DFT results

* rubidium vanadium chloride (RbVCl3) [P63/mmc]: r2SCAN largest atomic moment 2.38 μB, magnetisation 0.00 T, lead of parallel spins over the best other order -154.7 meV per magnetic atom [expt.: ordered moment = 2.31 μB (for V, neutron diffraction)]
* intermetallic NiPd3 [Pnma]: r2SCAN largest atomic moment 1.19 μB, magnetisation 0.40 T, size of the spin polarisation at Fermi level 69 %, lead of parallel spins over the best other order 24 meV per magnetic atom
* lithium cobalt selenide (Li2CoSe2) [Pmma]: r2SCAN largest atomic moment 2.23 μB, magnetisation 0.00 T, lead of parallel spins over the best other order -172.3 meV per magnetic atom
* cesium silver fluoride (Cs12Ag6F19) [P-1]: r2SCAN (remark: the magnetic order is undecided) largest atomic moment 0.49 μB, magnetisation 0.01 T, lead of parallel spins over the best other order 0.0 meV per magnetic atom
* sodium thallium manganese fluoride (NaTl2MnF6) [I4/mmm]: r2SCAN+U (remark: the magnetic order is undecided) largest atomic moment 3.30 μB, magnetisation 0.31 T, lead of parallel spins over the best other order 0.0 meV per magnetic atom
* rubidium chromium iodide (RbCrI3) [P-1]: r2SCAN+U+rVV10 largest atomic moment 3.74 μB, magnetisation 0.00 T, lead of parallel spins over the best other order -1 meV per magnetic atom
* VNBr2 [C2/m]: r2SCAN+rVV10 largest atomic moment 1.77 μB, magnetisation 0.00 T, lead of parallel spins over the best other order -160 meV per magnetic atom
* ordered K0.5Na0.5MnP [P4/nmm]: r2SCAN largest atomic moment 3.83 μB, magnetisation 0.00 T, lead of parallel spins over the best other order -506 meV per magnetic atom
* Tl4Cr8O25 [P1]: r2SCAN+U largest atomic moment 2.29 μB, magnetisation 0.00 T, lead of parallel spins over the best other order -5 meV per magnetic atom
* europium rhodium carbide (EuRh3C) [Pm-3m]: r2SCAN largest atomic moment 6.47 μB, magnetisation 0.00 T, size of the spin polarisation at Fermi level 0.0 %, lead of parallel spins over the best other order -8 meV per magnetic atom
* lanthanum nickel tungsten oxide (La2NiWO6) [P21/c]: r2SCAN largest atomic moment 1.55 μB, magnetisation 0.00 T, lead of parallel spins over the best other order -89 meV per magnetic atom
* lithium manganese rhodium oxide (LiMnRhO4) [Imma]: r2SCAN largest atomic moment 2.56 μB, magnetisation 0.00 T, lead of parallel spins over the best other order -2 meV per magnetic atom
* LiMn(CO3)2 [P2/c]: r2SCAN+U largest atomic moment 3.43 μB, magnetisation 0.00 T, lead of parallel spins over the best other order -6 meV per magnetic atom
* Bi2Mn2Ru3O13 [Cm]: r2SCAN largest atomic moment 3.94 μB, magnetisation 0.00 T, lead of parallel spins over the best other order -49 meV per magnetic atom
* manganese hydride (Mn2H3) [P-3m1]: r2SCAN largest atomic moment 2.68 μB, magnetisation 0.00 T, size of the spin polarisation at Fermi level 0.0 %, lead of parallel spins over the best other order -67 meV per magnetic atom
* GdAu2Si2 [I4/mmm]: r2SCAN largest atomic moment 7.09 μB, magnetisation 0.00 T, size of the spin polarisation at Fermi level 0.0 %, lead of parallel spins over the best other order -9 meV per magnetic atom
* beta-Fe4Se5: r2SCAN largest atomic moment 3.20 μB, magnetisation 0.00 T, lead of parallel spins over the best other order -421 meV per magnetic atom
* silver iron oxide (AgFeO2) [I-42d]: r2SCAN+U largest atomic moment 3.70 μB, magnetisation 0.00 T, lead of parallel spins over the best other order -263 meV per magnetic atom
* cesium titanium chloride (CsTiCl4) [Amm2]: r2SCAN+U+rVV10 largest atomic moment 0.81 μB, magnetisation 0.00 T, lead of parallel spins over the best other order -19 meV per magnetic atom
* iron oxide (Fe3O5) [Cmcm]: r2SCAN+U largest atomic moment 3.87 μB, magnetisation 0.00 T, size of the spin polarisation at Fermi level 0.0 %, lead of parallel spins over the best other order -132 meV per magnetic atom
* cobalt fluoride (Co4F15) [P1]: r2SCAN+U largest atomic moment 3.09 μB, magnetisation 0.21 T, lead of parallel spins over the best other order -21 meV per magnetic atom
* barium manganese arsenide (Ba2MnAs2) [Ibam]: r2SCAN largest atomic moment 4.06 μB, magnetisation 0.00 T, lead of parallel spins over the best other order -164 meV per magnetic atom
* BaCo2(PO4)2 [R-3]: r2SCAN+U (remark: the magnetic order is undecided) largest atomic moment 2.63 μB, magnetisation 0.44 T, lead of parallel spins over the best other order 0.0 meV per magnetic atom
* intermetallic Th2URe2 [P4/mbm]: r2SCAN largest atomic moment 0.68 μB, magnetisation 0.00 T, size of the spin polarisation at Fermi level 0.0 %, lead of parallel spins over the best other order -5 meV per magnetic atom
* post-spinel NaMn2O4: r2SCAN largest atomic moment 3.15 μB, magnetisation 0.00 T, lead of parallel spins over the best other order -20 meV per magnetic atom
* sodium manganese oxide (NaMn3O4) [Pm-3m]: r2SCAN largest atomic moment 4.01 μB, magnetisation 0.66 T, size of the spin polarisation at Fermi level 34 %, lead of parallel spins over the best other order -49 meV per magnetic atom
* potassium manganese tungsten bromide (KMnWBr6) [P2221]: r2SCAN+U+rVV10 largest atomic moment 4.52 μB, magnetisation 0.00 T, lead of parallel spins over the best other order -117 meV per magnetic atom
* Cs2RhAsH6 [P-3m1]: r2SCAN largest atomic moment 0.38 μB, magnetisation 0.00 T
* BaMnO2 [P3121]: PBE largest atomic moment 3.32 μB, magnetisation 0.00 T, lead of parallel spins over the best other order -263 meV per magnetic atom
* intermetallic MnRuPd6 [Fm-3m]: r2SCAN largest atomic moment 4.25 μB, magnetisation 0.86 T, size of the spin polarisation at Fermi level 52 %, lead of parallel spins over the best other order 20 meV per magnetic atom
* Rb2CrVF6 [P4/mmm]: r2SCAN+U largest atomic moment 3.21 μB, magnetisation 0.00 T, lead of parallel spins over the best other order -9 meV per magnetic atom
* iron oxide (Fe3O4) [Imma]: HSE06 largest atomic moment 3.99 μB, magnetisation 0.63 T, lead of parallel spins over the best other order -187 meV per magnetic atom [expt.: Fe3O4 (Fd-3m): ordered moment = 4 μB (powder, for Fe, 298 K, A (tetrahedral) site, room temperature uncertain); Fe3O4 (magnetite, Fd-3m): saturation magnetisation = 0.603 T (298 K)]